{"formula": "vanadium silicide VSi", "sg": "No. 38", "case": "+1% uniaxial strain along [001]", "xc": "PBE", "volume [A^3/atom]": 13}
{"formula": "hafnium titanium niobium nitride Hf2TiNbN4", "sg": "No. 31", "case": "-1% biaxial strain in the (001) plane", "xc": "PET-OMAD-S (machine-learned potential)", "volume [A^3/atom]": 10}
{"formula": "Nb5Cu4Si4", "sg": "I4/m", "case": "+1% biaxial strain in the (001) plane", "xc": "PBE", "volume [A^3/atom]": 15, "expt.": "unstrained Nb5Cu4Si4 (I4/m): volume 14.38 Å³/atom (diffraction)"}
{"formula": "CaRh2", "sg": "Fd-3m", "case": "at 5 GPa", "xc": "PET-OMat-S (machine-learned potential)", "volume [A^3/atom]": 17}
{"formula": "zinc-blende hafnium(IV) carbide", "case": "at 4 GPa", "xc": "PBEsol", "volume [A^3/atom]": 15}
{"formula": "Ga2BP3", "sg": "P3m1", "xc": "r²SCAN", "volume [A^3/atom]": 18}
{"formula": "ClCuLuN", "sg": "No. 156", "xc": "PET-OMat-S (machine-learned potential)", "volume [A^3/atom]": 18}
{"formula": "indium aluminum arsenide InAl3As4", "sg": "No. 115", "xc": "GFN1-xTB (tight binding)", "volume [A^3/atom]": 23}
{"formula": "CdZnSnO4", "sg": "Pmc21", "case": "at 4 GPa", "xc": "SevenNet-0 (machine-learned potential)", "volume [A^3/atom]": 12}
{"formula": "Fe-Pt-Ni compound Fe3PtNi3", "sg": "No. 160", "case": "+1.2% biaxial strain in the (0001) plane", "xc": "EAM (force field)", "volume [A^3/atom]": 12}
{"formula": "manganese dibromide (MnBr2)", "sg": "No. 12", "xc": "rev-vdW-DF2", "volume [A^3/atom]": 26}
{"formula": "SiGe", "sg": "Cm", "xc": "PET-OMat-S (machine-learned potential)", "volume [A^3/atom]": 22}
{"formula": "scandium indium aluminum nitride Sc3In3AlN7", "sg": "No. 8", "xc": "MACE-MPA-0 (machine-learned potential)", "volume [A^3/atom]": 12}
{"formula": "Ge3Si", "sg": "No. 187", "case": "+3% uniaxial strain along [0001]", "xc": "r²SCAN", "volume [A^3/atom]": 23}
{"formula": "lead zirconium oxide (PbZrO3)", "sg": "No. 38", "case": "+2% uniaxial strain along [010]", "xc": "r²SCAN", "volume [A^3/atom]": 15, "expt.": "unstrained PbZrO3 (Amm2): volume 14.36 Å³/atom (diffraction)"}
{"formula": "AsGe2N4Tl", "sg": "No. 82", "case": "at 2 GPa", "xc": "LDA", "volume [A^3/atom]": 13}
{"formula": "titanium vanadium aluminum carbide Ti3VAl2C2", "sg": "No. 156", "xc": "r²SCAN", "volume [A^3/atom]": 13}
{"formula": "TiNb5C5", "sg": "Cm", "xc": "PBEsol", "volume [A^3/atom]": 12}
{"formula": "YSc3O6", "sg": "R3", "xc": "MACE-MPA-0 (machine-learned potential)", "volume [A^3/atom]": 13}
{"formula": "cobalt palladium silicide Co3PdSi4", "sg": "No. 146", "case": "+2% biaxial strain in the (10-10) plane", "xc": "PBEsol", "volume [A^3/atom]": 12}
{"formula": "Ga3N2P", "sg": "No. 156", "xc": "PET-MAD-S 1.6 (machine-learned potential)", "volume [A^3/atom]": 14}
{"formula": "wurtzite-derived magnesium germanium nitride", "case": "-1.5% biaxial strain in the (001) plane", "xc": "PBEsol", "volume [A^3/atom]": 12}
{"formula": "Pb6SSe5", "sg": "No. 12", "xc": "PW91", "volume [A^3/atom]": 30}
{"formula": "RuCuAg", "sg": "I4mm", "case": "+1% biaxial strain in the (110) plane", "xc": "PET-OMat-S (machine-learned potential)", "volume [A^3/atom]": 15}